Calculated properties

Task: estimate the HSE06 result for 1T-TiS2.
Answer: calculated E_gap 0.6 eV
In the lab, TiS2 (P-3m1) shows a band gap of 0.17 eV (1T).

Q: What does r2SCAN give for hexagonal WSi2N4 in P6_3/mmc, No. 194?
A: The net spin moment is 0.0 μB/atom.

Q: What does PBE give for cubic WBe in Pm-3m, No. 221?
A: The formation energy from the elements is 0.3 eV atom⁻¹.

Q: What does G0W0@HSE06 give for InVF3 in Pm-3m (start: HSE06)?
A: The G0W0 quasiparticle band gap with an HSE06 starting point is 3.43 eV, the smallest direct QP gap between same-spin bands from one-shot GW on HSE06 is 3.43 eV, the spin splitting of the conduction band edge (HSE06+G0W0) is 0.00 eV and the energy separation between spin-up and spin-down valence band maxima from one-shot GW on HSE06 is 0.00 eV.

Q: What does r2SCAN give for monoclinic Ca2YF7 in C2/c, No. 15?
A: The ρ_calc is 3.94 g/cc, the E_hull (compound itself excluded from the hull) is 57 meV atom⁻¹ and the cohesive energy is 5.73 eV atom⁻¹.

Task: estimate the r2SCAN result for orthorhombic K2RuSb2 in Ibam, No. 72.
Answer: largest site-resolved magnetic moment 0.51 Bohr magnetons, magnetisation μ0M 0.00 T, absolute value of the spin polarization at EF 0.0 % and energy gain of the FM state over the most stable alternative spin configuration -6 meV per magnetic atom

Q: What does HSE06 give for tetragonal NaInTe2 in I4/mcm, No. 140?
A: The calculated smallest valence-to-conduction band separation at the same k-point is 1.53 eV.

Q: What does r2SCAN+U fit to orders, Monte Carlo give for tetragonal Ba2BiCoO6 in I4/mmm, No. 139 (transition: Néel)?
A: The T_N from exchange constants fitted to spin-configuration energies is 130 K.

Task: estimate the r2SCAN+rVV10 result for orthorhombic Cs2AgSb in Cmcm, No. 63.
Answer: volume per atom 41 Å^3/atom

Task: estimate the r2SCAN+rVV10 result for CsFeCu3As2 in Pnma (remark: the magnetic order is undecided).
Answer: largest site-resolved magnetic moment 2.96 Bohr magnetons, magnetisation μ0M 0.00 T, absolute value of the spin polarization at EF 0.0 % and energy gain of the FM state over the most stable alternative spin configuration -1 meV per magnetic atom

Task: estimate the r2SCAN result for orthorhombic TiTaFeB2 in Cmmm, No. 65.
Answer: ρ_calc 9.43 g/cc, cohesive energy 6.66 eV atom⁻¹ and Fermi-level density of states 0.454 per eV per atom

Q: What does PBE give for high-temperature clinoenstatite (MgSiO3) in C2/c?
A: The formation energy from the elements is -2.8 eV atom⁻¹.
When MgSiO3 (enstatite (α1), Pbca) is measured, the formation enthalpy is -1550 kJ/mol (298 K).

Q: What does r2SCAN+U give for orthorhombic Mn3Fe2O2F8 in Pnnm, No. 58?
A: The net spin moment is 0.0 μB/atom.

Task: estimate the PBE result for delta-MoN in P6_3mc, No. 186.
Answer: bulk modulus 334 GPa
When it is measured, the bulk modulus is 345 GPa (powder, synchrotron X-ray diffraction in a diamond anvil cell).

Q: What does r2SCAN give for TlHoF4 in Cmcm (remark: 4f levels left out)?
A: The calculated E_gap is 4.7 eV.

Q: What does r2SCAN give for TiFe4Si3 in Im-3m?
A: The net spin moment is 0.0 μB/atom.